compound	space group	case	method	remark	result	measured
orthorhombic Au2PdPt2	No. 59	-	DFT (r2SCAN)	-	formation energy -0.02 eV/atom	-
hexagonal AlH2RuTh	No. 194	(10-12)-oriented surface	DFT (r2SCAN)	-	surface energy 1.23 J/m2	-
orthorhombic Y-211	No. 62	-	DFT (r2SCAN)	-	formation energy -2.99 eV/atom	formation enthalpy = -3.063 eV/atom (orthorhombic Pnma, 298 K, dissolution calorimetry)
rhombohedral As8Sn2Sr4Th3	No. 166	-	r2SCAN+rVV10	-	bulk modulus 58 GPa	-
Zn2Hf5N4	P63/mmc	-	DFT (r2SCAN)	-	calculated band gap 0.00 eV	-
tetragonal Ca2O7Ti4	No. 139	-	DFT (r2SCAN)	the magnetic order is undecided	net magnetic moment 0.08 μB/atom	-
hexagonal K2Ni2O7Si2	No. 193	-	r2SCAN+U	-	largest atomic moment 1.73 μB; magnetisation 0.00 T; lead of parallel spins over the best other order -3 meV per magnetic atom	-
Cs11La13N2Se3S20	Pm	-	DFT (r2SCAN)	-	volume 31.7 Å³/atom	-
rhombohedral Cu6F42HfMnSb6	No. 148	-	r2SCANh	-	formation energy -2.41 eV/atom	-
tetragonal AcNaOTe	No. 129	-	r2SCAN+rVV10	-	volume 25.3 Å³/atom	-
monoclinic Bi3Zr	No. 11	(001)-oriented surface	r2SCAN+D4	-	work function 4.08 eV	-
tetragonal Ca12H4O20Si3	No. 81	-	DFT (PBEsol)	-	density 3.15 g/cm³	-
Ca2LaV2O7	Cmc21	-	DFT (r2SCAN)	-	volume 12.0 Å³/atom	-
Cr12FeSi26	I4/m	-	DFT (r2SCAN)	the magnetic order is undecided	net magnetic moment 0.04 μB/atom	-
GaAlGeO5	P21/c	-	DFT (r2SCAN)	-	shear modulus 132 GPa; Young's modulus 334 GPa	-
cubic Ca2Cs2O12S3	No. 198	-	DFT (r2SCAN)	-	shear modulus 24 GPa; Young's modulus 60 GPa	-